First-principles data

compound, space group, case, method, remark, result, experiment
Sc2InYN4, Cmmm, -, GGA-PBEsol, without LO-TO splitting, highest zone-center phonon frequency 621 cm-1, -
In5N2As3, I-4m2, -, GGA-PBEsol, -, bulk modulus 77 GPa, -
In3AuBi4, I-42m, on the lattice of In3AuSb4, GGA-PBEsol, without LO-TO splitting, highest zone-center phonon frequency 167 cm-1, -
Zn3S2Te, P3m1, -0.5% (0001) biaxial strain, r²SCAN, -, strain normal to the (0001) plane 0.316 %, -
ZnCdAs4, P2/m, -, optPBE-vdW, -, volume 22.2 Å³/atom, -
ZrS2, R-3m, -1% biaxial strain in the (0001) plane, PBE0, -, calculated smallest direct gap 3.188 eV, -
MgPb2SnTe4, P2/m, -, GGA-PBEsol, -, shear modulus (Hill average) 25.40 GPa; Young's modulus (Hill average) 64.42 GPa; Poisson's ratio (Hill average) 0.268; longitudinal speed of sound in a polycrystal 3.347 km/s; transverse speed of sound in a polycrystal 1.883 km/s; elastic Debye temperature 198.7 K, -
MgCd4S5, R3m, -, r²SCAN, -, formation energy -0.99 eV/atom, -
AgTeO3, P21/m, -, HSE, -, formation energy -0.68 eV/atom, -
NbNiSn, F-43m, -, HSE, -, calculated band gap 0.00 eV, -
Ba2ZnO2Cl2, C2/m, -, DFT-LDA, doubtful: it includes the strain energy of another functional's geometry, formation energy -2.49 eV/atom, -
TaNbV2Al2, Imm2, -, GGA-PBEsol, -, volume 15.2 Å³/atom, -
PbMg2H6, P4/mmm, -, PBE0, -, volume 12.7 Å³/atom, -
KGaTe2, I-42d, -, GGA-PBEsol, without LO-TO splitting, highest zone-center phonon frequency 213 cm-1, -
CdGa4P4Se, R3m, uniaxial strain ε = -1% along [0001], GGA-PBEsol, without LO-TO splitting, highest zone-center phonon frequency 371 cm-1, -
Sc6InN7, R-3, -, GGA-PBEsol, -, formation energy -1.73 eV/atom, -
InTe, Fm-3m, -1.2% (111) biaxial strain, GGA-PBEsol, -, volume 28.9 Å³/atom, unstrained InTe (Fm-3m): volume 29.22 Å³/atom (diffraction)
SrHg2O3, Immm, -, HSE03, -, calculated band gap 0.00 eV, -
HgSnZn2Te4, C2/m, -, DFT-LDA, -, density of states within about 0.2 eV of the Fermi level 0.261 states/eV per atom, -
MgAl2SnO6, R3, -, MACE-MPA-0 (machine-learned potential), -, volume 10.1 Å³/atom, -
Mg2GeO4, Fd-3m, "under biaxial strain of +2% in the (001) plane, other dimensions fixed", TASK, -, calculated band gap 5.01 eV, "Mg2GeO4 (spinel, Fd-3m): optical gap 5.1 eV (film, spectroscopic ellipsometry)"
InGaSb2, P-4m2, "+3.6% shear, axes [110] and [001]", SOGGA, -, lowest optical phonon at the zone centre (negative if imaginary) 31.97 cm⁻¹, -
RbHS, Cmcm, -, r²SCAN, without LO-TO splitting, highest zone-center phonon frequency 2637 cm-1, -
AlB2N2P, I-4m2, "+3% uniaxial strain along [001], other dimensions held", DD-RSH-CAM, -, calculated band gap 2.40 eV, -